{"formula": "tetragonal ZnRh5Mg2B2", "sg": "No. 127", "xc": "DFT (r2SCAN)", "volume [Å^3/atom]": 12.7}
{"formula": "Ca3Ga3NbSi2O14", "sg": "P321", "xc": "r2SCAN+rVV10", "volume [Å^3/atom]": 12.2}
{"formula": "orthorhombic V4Ge2C", "sg": "No. 51", "xc": "DFT (r2SCAN)", "volume [Å^3/atom]": 12.8}
{"formula": "tetragonal SnCdTl2Te4", "sg": "No. 121", "xc": "r2SCAN+rVV10", "volume [Å^3/atom]": 32.8, "measured": "volume 32.02 Å³/atom (175 K, diffraction)"}
{"formula": "tetragonal Y3Si6N11", "sg": "No. 100", "xc": "r2SCAN+rVV10", "volume [Å^3/atom]": 11.8}
{"formula": "monoclinic Ti3O5", "sg": "No. 12", "xc": "DFT (r2SCAN)", "volume [Å^3/atom]": 10.8, "measured": "volume 10.93 Å³/atom (diffraction)"}
{"formula": "Ag40GaSb7S32", "sg": "Cm", "xc": "r2SCANh", "volume [Å^3/atom]": 21.4}
{"formula": "orthorhombic Au3Ca2As", "sg": "No. 69", "xc": "DFT (r2SCAN)", "volume [Å^3/atom]": 22.6}
{"formula": "DyMg", "sg": "Pm-3m", "xc": "DFT (r2SCAN)", "volume [Å^3/atom]": 27.2, "measured": "volume 27.13 Å³/atom (diffraction)"}
{"formula": "rhombohedral Hf4N3", "sg": "No. 166", "xc": "DFT (r2SCAN)", "volume [Å^3/atom]": 13.2}
{"formula": "24R-SiC", "sg": "R3m", "xc": "DFT (r2SCAN)", "volume [Å^3/atom]": 10.3, "measured": "volume 10.37 Å³/atom (24-layer polytype, diffraction)"}
{"formula": "Mg8Cd15SnSe16S8", "sg": "P1", "xc": "HSEsol", "volume [Å^3/atom]": 26.2}
{"formula": "defect chalcopyrite CdAl2Se4", "sg": "I-4", "xc": "DFT (r2SCAN)", "volume [Å^3/atom]": 26.1, "measured": "volume 25.20 Å³/atom (diffraction)"}
{"formula": "AgMg2GaSe4", "sg": "I-42m", "xc": "r2SCAN+rVV10", "volume [Å^3/atom]": 25.2}
{"formula": "rhombohedral TmSm3O6", "sg": "No. 148", "xc": "hybrid DFT (HSE06)", "volume [Å^3/atom]": 15.7}
{"formula": "orthorhombic Pb2Au3", "sg": "No. 43", "xc": "r2SCAN+rVV10", "volume [Å^3/atom]": 22.4}